Calculated properties

LiScS$_{2}$ (R$\bar{3}$m, #166) was studied in DFT-PBEsol (remark: without LO-TO splitting), where its highest-frequency Γ mode without LO–TO splitting equals 365 cm-1.
Pb$_{3}$HfNb$_{2}$O$_{9}$ (Cmmm, #65) (-1.2% biaxial strain in the (001) plane) was studied in DFT (r2SCAN) (remark: doubtful), where its strain energy equals 5.043 meV per atom.
Within DFT-PBEsol, Al2PAs (R3m) is found to have a hole effective mass (harmonic mean over directions) of 0.275 mₑ.
Within LAK, Pb2GeS2Se (P3m1) (remark: doubtful: it includes the strain energy of another functional's geometry) is found to have a ΔE$_{f}$ of -0.51 eV atom⁻¹.
Within DFT (LDA), α-NiS (P63/mmc) (+1.2% biaxial strain in the (0001) plane) (remark: without LO-TO splitting) is found to have a highest-frequency Γ mode without LO–TO splitting of 306 cm-1. In the lab, unstrained NiS (R3m) shows a highest zone-centre phonon of 370 cm⁻¹ (Raman).
Within DFT-PBEsol, rock-salt TiN (Fm-3m) (-0.8% uniaxial strain along [111]) is found to have a N(E) within ~0.2 eV of E$_{F}$ of 0.404 states/eV per atom, a mean Fermi velocity ⟨v$_{F}$⟩ of 7.277 10⁵ m/s, a strain energy of 0.810 meV per atom and a longitudinal stress in uniaxial tension (+) or compression (−) of -3.460 GPa.
Zr$_{2}$FeNi$_{3}$ (R$\bar{3}$m, #166) was studied in PET-OMat-S (machine-learned potential), where its lowest zone-centre optic mode frequency (negative when imaginary) equals 97.33 cm-1.
HgNi$_{2}$P$_{2}$O$_{8}$ (Fddd, #70) was studied in PBE+U, where its volume per atom equals 12.4 Å^3/atom.